Calculated properties

PET-OMat-S (machine-learned potential) predicts that WMoCo6 (P-6m2, hexagonal) (+1% biaxial strain in the (0001) plane) has a V/N of 11.6 Å3/atom.
PBE+U predicts that NaNiAlF6 (P321, trigonal) has a cell parameter a of 8.765 angstrom and a unit cell dimension c of 4.690 angstrom.
PET-OMat-S (machine-learned potential) predicts that ScCr5Sn2C2 (I4/mmm, tetragonal) has a ΔH_f of -0.02 eV/atom.
GGA-PBE gives GeSiN2O (Cm, monoclinic) a calculated electronic band gap of 3.81 eV.
vdW-DF-C09 gives Zn2SSe (P3m1) an orientationally averaged effective hole mass (harmonic average) of 0.381 mₑ.
SevenNet-l3i5 (machine-learned potential) predicts that Ag2CuIn (Pmm2) has a min. optical phonon freq. at Γ (imag. as negative) of 59.30 cm^-1.
rev-vdW-DF2 predicts that MnPS3 (C2/m) (+2% biaxial strain in the (001) plane, other dimensions held) has a calculated electronic band gap of 1.04 eV. Experiment gives unstrained MnPS3 (C2/m) an optical gap of 2.94 eV (with localised transitions between d levels at lower energies, at 5 K).
PBE+D3(BJ)-ATM gives Al2PAs (P3m1) an orientationally averaged effective hole mass (harmonic average) of 0.358 mₑ.
HSE06@PBE gives a sheet of SnSSe (-0.75% uniaxial strain in its plane, at right angles to a shortest lattice vector) a calculated E_g^dir of 2.092 eV.
PET-OMat-S (machine-learned potential) gives BaFeCoAs2 (I-4m2, tetragonal) a V/N of 19.9 Å3/atom.
rev-vdW-DF2 predicts that AuTlO2 (P4mm, tetragonal) has a mean density of states in a window of roughly ±0.2 eV centred on E_F of 0.726 states/eV per atom and an average band velocity magnitude at E_F of 3.614 10⁵ m/s.
GGA-PBEsol gives LaTiO3 (lanthanum titanium trioxide) (R-3c, rhombohedral) a mean density of states in a window of roughly ±0.2 eV centred on E_F of 0.449 states/eV per atom.
GGA-PBEsol predicts that ScNbSn4 (I422, tetragonal) (-0.75% biaxial strain in the (110) plane) has a calculated electronic band gap of 0.00 eV.
GGA-PBEsol predicts that rock-salt silver monoiodide has a mass per unit volume of 7.280 g/cm3, an average distance from each atom to its closest neighbor of 2.992 angstrom, a cell parameter a of 5.983 angstrom and an average nearest-neighbor distance at the 6-coordinate I site of 2.992 angstrom. In experiments on AgI (phase not stated), the density is 5.69 g/cm³ (298 K).
rev-vdW-DF2 gives Cu3GeO4 (C2/m, monoclinic) an average nearest-neighbor distance at the 4-coordinate Cu site of 1.940 angstrom.
WC gives Li2CuSb (F-43m, cubic) (remark: without LO-TO splitting) an ω_max(Γ) of 377 cm^-1.